Task: estimate the HSE06 hybrid DFT result for the neutral Y self-interstitial in AuYO2 (#166) (28-atom cell).
Answer: computed widest gap near the Fermi level 0.707 eV and computed gap between filled and empty levels 0.000 eV

Task: estimate the GW (G0W0@r²SCAN) result for B substituting for C in Cs2MgFeC6N6 (Fm-3m) (1 in 12).
Answer: computed widest gap near the Fermi level 2.939 eV and computed gap between filled and empty levels 2.021 eV

Q: What does HSE06 hybrid DFT give for AlIn4Sb5 (#119)?
A: The energy of formation is -0.23 eV per atom.

Q: What does DFT (PBEsol) give for AlRuCa2O6 (#225) (remark: not the ground state; doubtful)?
A: The Poisson's ratio (Hill average) is 0.266, the longitudinal speed of sound in a polycrystal is 8.192 km/s, the transverse speed of sound in a polycrystal is 4.628 km/s and the elastic Debye temperature is 694.7 K.

Task: estimate the AM05 result for Pt on the Rh site (next to 1 As, 2 Rh and 5 Sn) in Sn3Rh4As (#6) (1 in 16) (remark: doubtful: it includes the strain energy of another functional's geometry).
Answer: substitution energy -0.19 eV

Task: estimate the r2SCAN meta-GGA result for the neutral Te vacancy (next to 4 Cd) in Cd3PbSe2Te2 (#6) (32-atom cell, from the pure elements).
Answer: defect formation energy 2.96 eV

As measured, SnCaO3 (R-3) has a band gap of 4.4 eV (powder, optical absorption).
Q: What does DD-r²SCANH give for ilmenite-type SnCaO3?
A: The computed widest gap near the Fermi level is 6.167 eV and the computed gap between filled and empty levels is 6.167 eV.

Q: What does r²SCAN+D3(BJ) give for a two-dimensional (2D) nanosheet of SnKFI2 (#11) (2 layers)?
A: The electron affinity is 2.71 eV.